Simulation summary

* MoW₂Ta in Immm: HISS theoretical energy band gap 0.0 eV
* Ga5P2As3 in C2: r2SCAN (remark: without LO-TO splitting) highest phonon wavenumber at q = 0 (without LO–TO splitting) 367 cm⁻¹
* YTeF in R3̄m: AM05 (remark: doubtful: it includes the strain energy of another functional's geometry) formation energy -2.5 eV/atom
* NiPdGe in P4/nmm, +1% [001] uniaxial strain: SevenNet-l3i5 (machine-learned potential) volume 14 Å³/atom
* BiScS₃ in P2₁/m: HSE06 a-axis lattice constant 6.387 Å, b 3.831 Å, cell parameter along the c axis 11.22 Å, ρ 4.450 g/cc, mean nearest-neighbour distance 2.573 Å, ∠(a, c) of the conventional cell 107.9 degrees
* PbSr₂O₄ in P2₁/m: MS-B86bl formation energy -1.8 eV/atom [experiment: PbSr2O4 (Pbam): formation enthalpy -1565 kJ/mol (powder, 298.15 K, isoperibol solution calorimetry in 6M HCl)]
* CaSiF₆ in R3̄: r2SCAN+D3(BJ)-ATM volume 13 Å³/atom
* MoW3O12 in Pm, +1.6% biaxial strain in the (001) plane, other dimensions held: PBEsol (remark: without LO-TO splitting) highest phonon wavenumber at q = 0 (without LO–TO splitting) 992 cm⁻¹
* N in P63/mmc, +3% uniaxial strain along [11-20]: r2SCAN+D3(BJ) (remark: doubtful: two programs disagree under rev-vdW-DF2) volume 20 Å³/atom
* ZnAgSr in P4/nmm, cell parameters taken from SrPtZn: LDA average DOS within approximately ±0.2 eV of the Fermi level 0.558 states/eV per atom
* In₆CdZn₂Y₃ in C2/m: r2SCAN average DOS within approximately ±0.4 eV of the Fermi level 0.333 states/eV per atom, frequency of the highest optical mode at Γ in the computed cell 188.6 cm⁻¹, E_mix (ref. YZnIn₂ and YCdIn₂, both P4/mmm) 3.434 meV atom⁻¹
* Ni₂SiO₄ in Fd3̄m, +1.5% biaxial strain parallel to (111): r2SCAN0 theoretical energy band gap 6.2 eV
* BiPTe₂I₂ in Pm: r2SCAN+D3(BJ) formation energy -0.3 eV/atom
* TiAgF6 in P-1: PBEsol magnetization M 0.1 μ_B/atom
* In3Al2NAs4 in R3m: PBEsol bulk modulus B0 69 GPa
* NiIrFeNb in P2/m: HSE06 theoretical energy band gap 0.0 eV